Q: What does PBE+U give for Gd2PbPd2 [P4/mbm]?
A: The mean atomic volume is 23.5 A^3/atom.
Measurements on it find a volume of 22.54 Å³/atom (diffraction).

Task: estimate the DFT-PBEsol result for CoFe4Ni4Pt [Pm] ((001) in-plane biaxial strain of +4.5%).
Answer: calculated energy gap 0.00 eV

Q: What does PET-OMAD-S (machine-learned potential) give for ClNPb2 [R-3m]?
A: The softest optical mode frequency at q = 0 (negative if unstable) is 51.43 cm^-1.

Task: estimate the DFT-PBE result for a sheet of In6TeS2Se3 (+2.4% biaxial strain in its plane) (remark: doubtful).
Answer: E_vac − E_CBM 4.68 eV

Q: What does PET-MAD-S 1.6+D3(BJ) (machine-learned potential) give for W2MoS6 [P3m1] (+1.5% biaxial strain in the (0001) plane)?
A: The mean atomic volume is 18.3 A^3/atom.

Q: What does DFT-r2SCAN give for GeO8Si2Sn [P3m1]?
A: The formation energy is -2.24 eV atom⁻¹.

Task: estimate the DFT-PBEsol result for MoSi2-type CuHf2.
Answer: density of states within about 0.2 eV of the Fermi energy 0.504 states/eV per atom and ⟨vF⟩ 3.793 10⁵ m/s

Task: estimate the PBE0+D3(BJ)-ATM result for O4SiTi [P6_3mc] (at the lattice parameters of SnSiO4).
Answer: calculated energy gap 6.08 eV

Task: estimate the DFT (LDA) result for SSe3SnZr [P3m1] ((0001) in-plane biaxial strain of +2.4%).
Answer: energy difference ΔE with respect to the unstrained lattice 11.09 meV per atom and mean in-plane normal stress in the tension-positive convention 3.175 GPa

Q: What does DFT-PBEsol give for GeO2 [C222_1] (remark: doubtful)?
A: The mean distance to the closest neighbouring atom is 1.757 Å, the b-axis lattice constant is 9.053 Å and the average Ge-site bond length (4 nearest neighbors) is 1.764 Å.

Task: estimate the PET-OMat-S (machine-learned potential) result for Cs2FeMnS4 [Imm2] (remark: not the ground state).
Answer: bulk elastic modulus 15 GPa

Q: What does DFT-PBE give for Ge3N8Si2Zr [Pm] (remark: doubtful)?
A: The hole effective mass (harmonic mean over directions) is 1.495 mₑ.

Q: What does DFT-PBE give for Br4CuSb [P2/m] (2 GPa)?
A: The mean atomic volume is 28.0 A^3/atom.

Task: estimate the SevenNet-0 (machine-learned potential) result for BiLiO6Zr2 [R3] (remark: without LO-TO splitting).
Answer: top zone-centre optical mode 728 cm^-1

Task: estimate the MACE-MPA-0 (machine-learned potential) result for Cd3SeTe2 [I-4m2].
Answer: formation energy -0.53 eV atom⁻¹

Q: What does HSE06@PBE give for low cristobalite (O2Si) ([110] axis strained uniaxially by -1%)?
A: The calculated smallest direct gap is 7.434 eV.
When unstrained O2Si (P42/mnm) is measured, the optical gap is 8.75 eV (single crystal, 290 K, optical absorption threshold).